DFT results

- WMoSTe3 (P3m1): HSE06@PBE calculated smallest direct gap 1.129 eV
- GaO$_{6}$Sc$_{3}$ (R3, no. 146), +3% biaxial strain parallel to (11-20): DFT (PBEsol) calculated smallest direct gap 4.214 eV
- InGa2Al3N6 (Cm), +2.4% biaxial strain in the (010) plane: HSE06@PBE calculated smallest direct gap 2.722 eV
- Ba$_{2}$O$_{6}$TiZr (Fm-3m, no. 225), +1% biaxial strain parallel to (001): GW (G0W0@PBE) calculated smallest direct gap 3.703 eV
- ordered ZnSe$_{0.8}$Te$_{0.2}$ (I-4m2, no. 119), +2% biaxial strain parallel to (100): DFT (PBE) calculated smallest direct gap 0.655 eV
- orthorhombic CaCl2 (Pnnm): PBE0 calculated smallest direct gap 7.757 eV [experiment: band gap 10.5 eV (single crystal, XPS and quantum yield)]
- Si2N2O (Cmc21), +2.4% biaxial strain in the (010) plane: HSE06@PBE calculated smallest direct gap 6.058 eV
- La2SbF2Cl (P4mm): rVV10 calculated smallest direct gap 0.204 eV
- In2Ga3AlN6 (Pm), -1.5% biaxial strain in the (001) plane: HSE06@PBE calculated smallest direct gap 1.597 eV
- Sr2PbHf3O9 (P4/mmm), at 4 GPa: HSE06 hybrid DFT calculated smallest direct gap 4.470 eV
- ordered Ge$_{1.5}$Si$_{1.5}$N$_{4}$ (P31c, no. 159), +3% biaxial strain parallel to (0001): PBE0@PBE calculated smallest direct gap 5.135 eV
- PbCl2-type Cl$_{2}$Sn, +3% biaxial strain parallel to (100): HSE06@PBE calculated smallest direct gap 4.248 eV [experiment: unstrained Cl2Sn (Pnma): band gap 3.9 eV (300 K, diffuse reflectance)]
- MgPbS$_{2}$ (R3m, no. 160): HSE06@PBE calculated smallest direct gap 2.384 eV
- Al2PAs (R3m): GW (G0W0@PBE) calculated smallest direct gap 2.963 eV
- SnTe, sheet, ΔL/L$_{0}$ = +1.5% along the in-plane direction orthogonal to a shortest lattice vector, other dimensions clamped: DFT (PBEsol) (remark: doubtful: the k-points may have missed a band edge, or a crossing of bands) calculated smallest direct gap 0.701 eV
- GeSc$_{2}$Se$_{2}$Te$_{2}$ (Imm2, no. 44): optB88-vdW calculated smallest direct gap 0.419 eV